Calculations on Nb2Ta in Cmmm, #65 with DFT (PBEsol) yield a density of states N(E) averaged over approximately EF ± 0.2 eV of 1.442 states/eV per atom, a polycrystalline shear modulus in the Voigt-Reuss-Hill approximation of 46.59 GPa, a modulus of elasticity (Hill average) of 129.3 GPa, a νH of 0.387, a polycrystalline longitudinal sound velocity of 4.680 km s⁻¹ and a polycrystalline transverse sound velocity of 2.008 km s⁻¹.
With GLLB-SC, we obtain for AlBN2 in P-4m2, #115 (+1.5% shear strain between [100] and [001]) a calculated smallest direct gap of 5.378 eV.
Calculations on Hg2O4W in C2/c, #15 with r²SCAN+rVV10 yield a V/N of 15.9 A^3/atom.
Calculations on NiSiTa in F-43m, #216 (at 20 GPa) with hybrid DFT (HSE06) yield a density of states N(E) averaged over approximately EF ± 0.2 eV of 0.488 states/eV per atom and a mean carrier speed at the Fermi energy of 5.316 10⁵ m/s.
Calculations on BiCa2Cs2Sb in P4mm, #99 with HISS+SOC yield a calculated energy gap of 1.67 eV.
With PBEsol+SOC, we obtain for Se2V in R3m, #160 (at 4 GPa) a net spin moment of 0.25 μB/atom.
In experiments on STi (R-3m), the volume is 14.86 Å³/atom (diffraction). Calculations on STi in P-6m2, #187 with DFT (r2SCAN) yield a V/N of 14.8 A^3/atom.
Calculations on FrHgNaS2 in I-4m2, #119 with DFT (r2SCAN) yield a V/N of 28.8 A^3/atom.
With DFT (PBEsol), we obtain for Ge2Mg in R-3m, #166 (on the lattice of MgSi2) a density of states N(E) averaged over approximately EF ± 0.2 eV of 0.315 states/eV per atom and a mean carrier speed at the Fermi energy of 7.661 10⁵ m/s.
When unstrained BeH2 (Ibam) is measured, the volume is 8.09 Å³/atom (diffraction). Calculations on BeH2 in I-42d, #122 (-1.2% uniaxial strain along [100]) with PET-OMAD-S+D3(BJ) (machine-learned potential) yield a V/N of 7.0 A^3/atom.
Calculations on MoP4TaW2 in C2, #5 with SevenNet-0 (machine-learned potential) yield a bulk modulus of 217 GPa.
With RPA@r²SCAN, we obtain for AgAlSe2 in R-3m, #166 a ΔHf of -0.69 eV per atom.
With DFT (LDA), we obtain for Ba2CaS3 in P-3m1, #164 a calculated energy gap of 1.73 eV.
Calculations on AuCaNiSi2 in I-4m2, #119 with HSE12s yield a V/N of 17.0 A^3/atom.
With DFT (LDA), we obtain for CsCl-type InRh (+1.6% biaxial strain in the (110) plane) (remark: without LO-TO splitting) an ω_max(Γ) of 193 cm^-1.
Calculations on B2BaMgO5 in C2, #5 (+1% biaxial strain in the (100) plane, other dimensions held) with hybrid DFT (HSE06) (remark: without LO-TO splitting) yield an ω_max(Γ) of 1388 cm^-1.
With DFT (r2SCAN), we obtain for RhW in P4/mmm, #123 a ΔHf of -0.15 eV per atom.
With DFT (PBEsol), we obtain for Ag4GaMgZn2 in P4/mmm, #123 (on the lattice of MgPd4Zn2Ga) a calculated energy gap of 0.00 eV.
With DFT (r2SCAN), we obtain for AgF4Sb in P4/mmm, #123 a wavenumber of the lowest-lying optical phonon at the Brillouin zone centre (negative if imaginary) of -202.9 cm^-1, a mean clamped-ion dielectric constant of 3.395, a directionally averaged long-wavelength refractive index of 1.843 and a refractive index difference ne − no of -0.077.
Calculations on Ge4SeTe3 in Cmmm with DFT (PBEsol) (remark: without LO-TO splitting) yield an ω_max(Γ) of 178 cm^-1.
With DFT (PBEsol), we obtain for GaInYZr in P4mm, #99 a density of states N(E) averaged over approximately EF ± 0.2 eV of 0.891 states/eV per atom, a polycrystalline shear modulus in the Voigt-Reuss-Hill approximation of 41.36 GPa, a modulus of elasticity (Hill average) of 106.9 GPa, a C11 of 119.2 GPa, a C12 of 58.08 GPa and a C13 of 73.41 GPa.
Calculations on CNTa4 in C2/m, #12 with DFT (r2SCAN) (remark: without LO-TO splitting) yield an ω_max(Γ) of 661 cm^-1.
With HSE06+BSE, we obtain for Cl6LiRbSn in P312, #149 (+1.6% biaxial strain in the (0001) plane) a binding energy of the first direct exciton of 2.052 eV and an E_opt (first bright exciton) of 2.998 eV.
Calculations on VTiSn2C4 in P3m1 with optB86b-vdW yield a density of states N(E) averaged over approximately EF ± 0.2 eV of 0.375 states/eV per atom.
With DFT (r2SCAN), we obtain for Sc4Zr2Al2ON in I4/mmm a bulk modulus of 124 GPa.
Calculations on AgAlS4Sn in I-4, #82 with DFT (r2SCAN) (remark: without LO-TO splitting) yield an ω_max(Γ) of 447 cm^-1.
Calculations on MoNbSi5Ti in P4/mmm, #123 with hybrid DFT (HSE06) (remark: without LO-TO splitting) yield an ω_max(Γ) of 363 cm^-1.
With DFT (PBEsol), we obtain for AgLuMg2 in F-43m, #216 (on the lattice of Mg2LaAg) an average distance from each atom to its closest neighbor of 3.130 Å and a mean bond length between the Lu site and its 8 nearest neighbours of 3.130 Å.
With DFT (PBEsol), we obtain for LaP2Rh2 in I4/mmm, #139 (remark: without LO-TO splitting) an ω_max(Γ) of 341 cm^-1.
With MACE-MPA-0 (machine-learned potential), we obtain for InNbV2 in P4/mmm, #123 a maximum phonon frequency at Γ (simulation cell) of 221.7 cm^-1 and an energy of mixing ΔE_mix (reference states: Nb3In and V3In, both in space group P4/mmm) of 3.444 meV/atom.
With DFT (PBEsol), we obtain for CaLa2Pt3 in P4/mmm, #123 a calculated energy gap of 0.00 eV.
With DFT (r2SCAN), we obtain for AgBiF4 in I41/amd a wavenumber of the lowest-lying optical phonon at the Brillouin zone centre (negative if imaginary) of 59.45 cm^-1, a mean clamped-ion dielectric constant of 3.181, a directionally averaged long-wavelength refractive index of 1.784 and a refractive index difference ne − no of 0.027.